## calcite-type SrCO3, +3% uniaxial strain along [1-100], other dimensions held
r²SCAN results
calculated band gap: 5.19 eV

## ordered Ge0.5Si0.5O2 [No. 65], at 4 GPa
PBE results
volume: 8.7 Å³ per atom

## ZrTaNb2N4 [No. 187], -1.5% uniaxial strain along [0001]
r2SCAN+rVV10 results
calculated band gap: 0.00 eV

## Nb2MoVSe8 [No. 6]
PBE results
remark: doubtful
density of states within about 0.4 eV of the Fermi level: 0.718 states/eV per atom

## Cs2PbF6 [No. 225], on the lattice of Cs2GeF6
HSE06@PBE results
calculated band gap: 5.53 eV

## TiTaRu2 [No. 225]
SCAN results
formation energy: -0.68 eV per atom

## HfVN2 [No. 123], -1.2% uniaxial strain along [100]
MACE-MPA-0 (machine-learned potential) results
remark: not the ground state
volume: 10.4 Å³ per atom

## CuInO2 [No. 160]
revPBE+U results
volume: 15.2 Å³ per atom
expt.: CuInO2 (R-3m): volume 13.60 Å³/atom (diffraction)

## PdCuNiSn [Pmm2]
PBE results
volume: 15.0 Å³ per atom

## LaCaAlTiO6 [No. 216]
PBEsol results
volume: 11.0 Å³ per atom

## MgGeZnO3 [No. 156]
r²SCAN results
calculated band gap: 0.99 eV

## Mo3VS5Se3 [No. 156]
r2SCAN+rVV10 results
density of states within about 0.4 eV of the Fermi level: 0.093 states/eV per atom
spin polarisation near the Fermi level: -37.55 %
largest spin moment on one atom: 0.972 μB

## ordered MgS0.2Te0.8 [No. 160]
SevenNet-l3i5 (machine-learned potential) results
elastic constant C44: 11.43 GPa
Poisson's ratio (Hill average): 0.324
longitudinal speed of sound in a polycrystal: 3.844 km/s
transverse speed of sound in a polycrystal: 1.960 km/s
elastic Debye temperature: 205.9 K

## GeBi2Te4, sheet
SCAN results
electron affinity: 4.21 eV

## stannite Cu2MnSnS4 [No. 121]
PBEsol results
density of states within about 0.2 eV of the Fermi level: 0.154 states/eV per atom
spin polarisation near the Fermi level: 21.24 %
largest spin moment on one atom: 3.893 μB
expt.: ordered moment 4.28 μB (single crystal, for Mn, 2 K, single-crystal neutron diffraction)

## CaBaHfZrO6 [Pm], +1% uniaxial strain along [100]
PBEsol results
volume: 14.0 Å³ per atom

## ordered GaTe0.5Se0.5 [No. 186], +3% biaxial strain in the (0001) plane, other dimensions held
PET-MAD-S 1.6+D3(BJ) (machine-learned potential) results
lowest optical phonon at the zone centre (negative if imaginary): 16.34 cm⁻¹

## NbWS2Se2, atomically thin sheet, +0.75% biaxial strain in its plane
PBEsol results
mean distance to the nearest neighbour: 2.466 Å
height between the outermost atoms: 3.354 Å
shortest distance from Se to its first shell of neighbours: 2.543 Å
longest distance from Se to its first shell of neighbours: 2.568 Å

## Li3Ni3AgO8 [R-3m], at 15 GPa
RPBE results
calculated band gap: 0.00 eV

## ordered Ga0.5Al0.5As0.5Sb0.5 [No. 160], +2.25% shear strain between [0001] and [1-100]
PET-OMat-S+D3(BJ) (machine-learned potential) results
lowest optical phonon at the zone centre (negative if imaginary): 46.40 cm⁻¹

## HfSnSi2O8 [I-4m2], -0.5% biaxial strain in the (001) plane
LDA results
calculated smallest direct gap: 2.823 eV

## CdHg2SeTe2 [No. 156], +5.4% shear strain between [1-100] and [11-20]
PBE results
energy relative to the unstrained cell: 4.481 meV/atom
shear stress: 0.814 GPa

## alpha-SnO [P4/nmm], +2.4% uniaxial strain along [001]
PBE+D3(BJ) results
energy relative to the unstrained cell: 0.757 meV/atom
uniaxial stress, positive in tension: 0.836 GPa

## BaSi6N8 [No. 44]
PBEsol+D3(BJ) results
volume: 11.8 Å³ per atom

## W2S3Se, sheet
r²SCAN results
remark: doubtful
ionization potential: 5.92 eV

## Sn3Ge3N8 [Pm], +1% biaxial strain in the (001) plane
PBEsol results
longest distance from Sn to its first shell of neighbours: 2.081 Å
strain normal to the (001) plane: -0.777 %

## TiReS4 [No. 187]
PBE+D3(BJ) results
formation energy: -0.85 eV per atom

## Hf3VCN3 [No. 38], +3% shear strain between [010] and [001]
PBE results
net magnetic moment: 0.12 μB per atom

## ordered AlP0.25As0.75 [No. 25], on the lattice of Ga4PAs3
PBEsol results
mean distance to the nearest neighbour: 2.407 Å
mean distance from the Al site to its 4 nearest neighbours: 2.427 Å

## HgMnTe2 [No. 8]
PET-OMat-S+D3(BJ) (machine-learned potential) results
bulk modulus: 40 GPa

## Cu2SnS3 [Cc], +1% biaxial strain in the (001) plane
PBEsol results
volume: 19.9 Å³ per atom
expt.: unstrained Cu2SnS3 (Cc): volume 20.06 Å³/atom (293 K, diffraction)

## HfZrNiSi2 [No. 119]
PBE results
density of states within about 0.2 eV of the Fermi level: 0.834 states/eV per atom